We ran r²SCAN on NaSrRuTcO$_{6}$ [P2$_{1}$] and found that its total magnetic moment per atom is 0.00 μB per atom. As measured, NaGdS2 (R-3m) has an optical gap of 3.76 eV (at room temperature, from photoluminescence excitation spectra, on an Eu-doped single crystal). We ran r²SCAN on sodium gadolinium sulfide [R$\bar{3}$m] and found that its calculated band-gap energy is 2.72 eV. Experimentally, Na2ZnSn2S6 (Fdd2) has a band gap of 2.71 eV (orthorhombic). When Na$_{2}$ZnSn$_{2}$S$_{6}$ [Fdd2] is calculated with r²SCAN+rVV10, the calculated band-gap energy is 2.18 eV. We ran PBE on TmNiGe$_{2}$ [Immm] and found that its volume is 17.4 Å³ per atom. When Cs$_{3}$Li$_{3}$As$_{2}$ [P$\bar{6}$2m] is calculated with r²SCAN, the enthalpy of formation is -0.51 eV per atom. We ran PBE on Si$_{7}$C [I$\bar{4}$2m] and found that its volumetric mass density is 2.49 g/cc and its cohesive energy (E$_{coh}$) is 4.87 eV per atom. When β-palladium monohydride is calculated with r²SCAN, the total magnetic moment per atom is 0.00 μB per atom. When SrLa2CuO5 [P21/m] is calculated with the learned potential PET-MAD, at its own relaxed structure and not DFT's, the MLIP-relaxed volume is 15.98 Å³ per atom, the formation energy ΔE$_{f}$ with structures relaxed and evaluated by a machine-learned interatomic potential is -2.797 eV per atom and the MLIP energy above competing phases (MLIP-relaxed structures) is 121 meV per atom. We ran r²SCAN on NaFeSe$_{2}$ [I$\bar{4}$2d] and found that its highest magnetic moment on any atom is 3.48 μ_B, its μ$_{0M}$ is 0.00 T and its magnetic energy difference ΔE = E$_{other}$ − E$_{FM}$ (lowest-energy other order) is -451.3 meV per magnetic atom. When BaVO2N [Cmc21] is calculated with PBE, the enthalpy of formation is -2.20 eV per atom. When K$_{3}$CrS$_{4}$ [P$\bar{4}$2$_{1}$c] is calculated with r²SCAN, the highest magnetic moment on any atom is 1.08 μ_B, the μ$_{0M}$ is 0.05 T, the magnitude of the spin polarization at the Fermi level is 100 % and the magnetic energy difference ΔE = E$_{other}$ − E$_{FM}$ (lowest-energy other order) is 0.0 meV per magnetic atom. When BaFe2O4 (Cmc21) is measured, the ordered moment is 4.58 μB (for Fe). We ran r²SCAN on BaFe2O4 [Cmc21] and found that its highest magnetic moment on any atom is 3.48 μ_B, its μ$_{0M}$ is 0.00 T and its magnetic energy difference ΔE = E$_{other}$ − E$_{FM}$ (lowest-energy other order) is -452 meV per magnetic atom. We ran r²SCAN on Lu4BiO4Br [P-1] and found that its total magnetic moment per atom is 0.00 μB per atom. We ran r²SCAN on Gd$_{2}$Re$_{2}$Si$_{2}$C [C2/m] and found that its total magnetic moment per atom is 0.00 μB per atom. We ran HSE06 on Na$_{2}$As$_{2}$Se$_{3}$S [P1] and found that its calculated band-gap energy is 1.78 eV. When CsAgF$_{3}$ [I4/mcm] is calculated with PBEsol+DMFT at 600 K, paramagnetic, the maximum root-mean-square z component of the instantaneous local moment in DMFT is 0.93 μ_B and the DMFT local moment m$_{loc}$ on long timescales is 0.8 μ_B.